DFT results

- PbSiGe2 in P-4m2, tetragonal, -3% uniaxial strain along [110], other dimensions held: SevenNet-0 (machine-learned potential) (remark: doubtful: it relaxed to a cell whose proportions differ from the given one's by over 8%) energy relative to the unstrained structure 4.419 meV per atom, σ_uniaxial (tensile > 0) -1.763 GPa
- PdTiSi2 in Pmc2_1, orthorhombic: PBEsol DOS near EF (about ±0.2 eV) 0.435 states/eV per atom
- WMoO6 in P4mm: PBE (remark: doubtful: the gap is so narrow that the bands may be inverted) electron band mass 0.23 mₑ
- GaInAsSb in Pm, monoclinic: PBE lattice parameter a 7.585 Å, length of lattice vector b 4.380 Å, lattice constant c 7.601 Å, ρ 5.315 g/cm3, mean nearest-neighbor separation 2.619 Å, conventional unit cell angle β 109.4 deg
- WMo3Te8 in Pmm2, +1% uniaxial strain along [001]: rev-vdW-DF2 (remark: doubtful) electron band mass 0.49 mₑ
- Heusler Ni2MnGe in Fm-3m, cubic: PW91 DOS near EF (about ±0.2 eV) 0.670 states/eV per atom, average Fermi velocity 4.056 10⁵ m/s, spin polarization near EF -26.40 %, largest on-site spin moment 3.268 Bohr magnetons
- AlTiBi2O6 in P4/mmm, tetragonal, at 3 GPa: PBE density of states at the Fermi energy 0.305 states/eV per atom
- Al6PAs5 in Cm, monoclinic: LDA (remark: doubtful: it includes the strain energy of another functional's geometry) E_f -0.5 eV atom⁻¹
- ZrHfSr2O6 in Amm2, orthorhombic, at 12 GPa: HSE06@PBE calculated Eg^dir 5.744 eV
- NiPt3Ge2Si2 in Pm, monoclinic: PBEsol lattice parameter a 5.575 Å, length of lattice vector b 3.554 Å, lattice constant c 5.951 Å, ρ 11.90 g/cm3, mean nearest-neighbor separation 2.409 Å, conventional unit cell angle β 90.41 deg
- NiPtGeSi in Pm, monoclinic: PBE d_min(Ni–first shell) 2.286 Å, maximum first-shell Ni–neighbour separation r_max 2.910 Å
- zirconium monosilicide in F-43m, cubic, at 12 GPa: MS2 average Fermi velocity 2.122 10⁵ m/s
- NbCu3O4 in P-43m, cubic: LDA E_f -1.1 eV atom⁻¹
- manganese antimonide in P6_3/mmc, hexagonal: revTPSS calculated band-gap energy 0.0 eV
- CrTaSe4 in P-6m2: rev-vdW-DF2 (remark: doubtful) lattice parameter a 3.336 Å, lattice constant c 12.74 Å, ρ 7.425 g/cm3, mean nearest-neighbor separation 2.523 Å
- AlIn2P3 in P3m1, trigonal: PET-OMat-S (machine-learned potential) V/N 24 Å³ per atom
- InHF2 in P4/mmm, -1.6% biaxial strain in the (001) plane: PBE direction-averaged hole mass mh (harmonic mean) 0.587 mₑ
- tungsten ditelluride, sheet, +0.5% biaxial strain in its plane: Stillinger-Weber (force field) (remark: without LO-TO splitting) maximum zone-center phonon frequency (no LO-TO splitting) 264 cm⁻¹
- antiperovskite SnCo3C in Pm-3m, cubic: PBEsol net spin moment 0.3 μ_B/atom
- CuNi2Co in P2/m, monoclinic, -2.4% biaxial strain in the (010) plane: MACE-MPA-0 (machine-learned potential) V/N 11 Å³ per atom
- monoclinic hafnium oxide, +3% uniaxial strain along [100]: SevenNet-l3i5 (machine-learned potential) V/N 12 Å³ per atom [experiment: unstrained HfO2 (P21/c): volume 11.53 Å³/atom (diffraction)]
- Ru2VTa in P4/mmm, tetragonal, -1.5% biaxial strain in the (001) plane: r2SCAN DOS near EF (about ±0.2 eV) 0.766 states/eV per atom, average Fermi velocity 4.197 10⁵ m/s, average in-plane stress (tensile positive) -5.853 GPa
- hafnium titanate in P-42_1m, tetragonal, -2.4% biaxial strain in the (110) plane: B3LYP calculated band-gap energy 4.2 eV [experiment: HfTiO4 (orthorhombic, Pbcn): optical gap 3.42 eV (nanostructure, nanocrystalline sputtered film, allowed indirect transition, optical transmission)]
- 3R-MoSSe, at 1 GPa: optB88-vdW calculated Eg^dir 1.691 eV
- BiSbI6, sheet, +0.8% biaxial strain in its plane: HSE06 ionization potential 6.7 eV
- NbFeS4 in P-6m2, hexagonal, +4.5% biaxial strain in the (0001) plane, other dimensions held: rev-vdW-DF2 net spin moment 0.3 μ_B/atom
- LaScO3 in P3m1: SevenNet-l3i5 (machine-learned potential) (remark: without LO-TO splitting) maximum zone-center phonon frequency (no LO-TO splitting) 559 cm⁻¹
- Ni2Co2GeSi3 in Pm, monoclinic, -0.5% biaxial strain in the (001) plane: optB86b-vdW V/N 12 Å³ per atom
- Co4HfZrSi4 in Cmmm, at 2.5 GPa: PW91 calculated band-gap energy 0.0 eV
- Zn4S3Se in P3m1, trigonal: LDA calculated Eg^dir 1.366 eV
- CsCl-type PbLi: MACE-MPA-0 (machine-learned potential) E_f -0.3 eV atom⁻¹ [experiment: formation enthalpy -61.2 kJ/mol (β-brass type, 298 K)]
- zirconium diselenide, sheet, +6% uniaxial strain in its plane, at right angles to a shortest lattice vector: HSE06@PBE electron affinity (EA) 4.7 eV